SrZn5 [P6/mmm] was studied in r²SCAN, where its density of states within about 0.2 eV of the Fermi level equals 0.352 states/eV per atom.
Within HISS, Zn3TeN4 [I-42m] (remark: without LO-TO splitting) is found to have a highest zone-center phonon of 763 cm-1.
LiSr2AgAs2 [P-6m2] was studied in HSEsol, where its theoretical smallest direct gap equals 0.885 eV.
Ta2ZrV2N5 [P3m1] was studied in r²SCAN, where its formation energy equals -1.28 eV/atom.
Within GGA-PBEsol, InRhPdZn [F-43m] (lattice parameters set to CdRhPdZn values) is found to have a lowest optical phonon at the zone centre (negative if imaginary) of 145.9 cm⁻¹.
Within r²SCAN, MgLu3O [Pm-3m] (lattice parameters set to MgLa3O values) is found to have a mean distance to the nearest neighbour of 2.774 Å and a mean distance from the Lu site to its 2 nearest neighbours of 2.562 Å.
HfSe3 [P21/m] (-1.5% biaxial strain in the (001) plane) was studied in r2SCAN+D3(BJ), where its volume equals 23.0 Å³/atom.
Within AM05, La2AsSe [P4/mmm] is found to have a formation energy of -1.84 eV/atom.
In the lab, Cu2O (Pn-3m) shows a = 4.27 Å (cuprite, 299 K) and a density of 6 g/cm³ (cubic). Within HSE, Cu2O [Pn-3m] is found to have a lattice constant a of 4.281 Å, a density of 6.056 g/cm³, a mean distance to the nearest neighbour of 1.854 Å and a mean distance from O to its 4 nearest neighbours of 1.854 Å.
Within GGA-PBEsol, Rb2H2Te [C2/c] (+1.6% equibiaxial strain in (100)) is found to have a lowest optical phonon at the zone centre (negative if imaginary) of -112.0 cm⁻¹, a mean electronic relative permittivity of 3.644 and a long-wavelength refractive index (mean over directions) of 1.909.
Within r²SCAN, CaMg3H4As4 [P2] (remark: doubtful: it relaxed to a cell whose proportions differ from the given one's by over 8%) is found to have a transverse speed of sound in a polycrystal of 2.124 km/s and an elastic Debye temperature of 262.2 K.
Within HSE, BeZn3Te4 [P-43m] is found to have a theoretical smallest direct gap of 2.729 eV.
MgCdHgZnS4 [Pm] was studied in GGA-PBEsol (remark: without LO-TO splitting), where its highest zone-center phonon equals 350 cm-1.
Within r²SCAN, Sr4Sn2TeSe5 [C2/m] is found to have an electron effective mass of 0.28 m_e.
Within HSE, InB3P2As2 [Amm2] is found to have a bulk modulus of 111 GPa.
AlInGa2S4Se2 [P1] (uniaxially strained by +1.6% along [010]) was studied in MACE-MPA-0 (machine-learned potential) (remark: without LO-TO splitting), where its highest zone-center phonon equals 400 cm-1.
HfRuTiSi2 [I-4m2] (lattice parameters set to HfRuNiSi2 values) was studied in HISS (remark: without LO-TO splitting), where its highest zone-center phonon equals 680 cm-1.
YAl2 [P6/mmm] (+2% biaxial strain in the (0001) plane) was studied in HSE, where its lowest optical phonon at the zone centre (negative if imaginary) equals 159.2 cm⁻¹.
Within GGA-PBEsol, MgCu2SnSe3Te [Cm] is found to have a volume of 24.9 Å³/atom.
Within PET-MAD-S 1.6 (machine-learned potential), Ga5AlSb5As [P3m1] is found to have a shear modulus (Hill average) of 32.44 GPa, a Young's modulus (Hill average) of 80.87 GPa, an elastic constant C11 of 99.96 GPa, an elastic constant C12 of 35.73 GPa, an elastic constant C13 of 22.19 GPa and an elastic constant C33 of 118.2 GPa.
Within GGA-PBEsol, CsRbMg2Cl6 [Fm-3m] is found to have a formation energy of -2.00 eV/atom.
HfV2O4 [Imma] was studied in r²SCAN, where its volume equals 10.3 Å³/atom.
Within PBEsol+U, CaCdZnS3 [Cm] (remark: doubtful) is found to have a hole mass (harmonic mean over directions) of 0.634 m_e.
Within GGA-PBEsol, CsTlCu2Br3Cl [P1] (+1.2% biaxial strain in the (001) plane) is found to have a volume of 33.0 Å³/atom.
Experimentally, YCo3B2 (P6/mmm) at ambient pressure has a band gap of 0 eV (a metal, no gap). YCo3B2 [P6/mmm] (at 15 gigapascals) was studied in HSEsol, where its theoretical band gap equals 0.00 eV.
Measurements on NaAlMo2O8 (C2/c) find a volume of 14.07 Å³/atom (diffraction). NaAlMo2O8 [P-3m1] was studied in r²SCAN, where its volume equals 13.9 Å³/atom.
LaCaNiCu [Amm2] was studied in SCAN (remark: doubtful), where its mean Fermi velocity equals 3.530 10⁵ m/s.
Within HSE, Zr3Co4Ge4 [Immm] (-0.8% equibiaxial strain in (001)) is found to have a theoretical band gap of 0.00 eV.
RbLiSnCl6 [P312] (at 1 gigapascals) was studied in r²SCAN, where its theoretical band gap equals 3.61 eV.
Ag2ZnGeS3Te [Cm] was studied in GGA-PBEsol, where its volume equals 22.7 Å³/atom.
MgScSe2 [R-3m] was studied in LDA, where its density of states within about 0.2 eV of the Fermi level equals 0.507 states/eV per atom and its mean Fermi velocity equals 3.972 10⁵ m/s.
Zr2Sn [I4/mmm] was studied in GGA-PBEsol, where its lowest optical phonon at the zone centre (negative if imaginary) equals 158.8 cm⁻¹.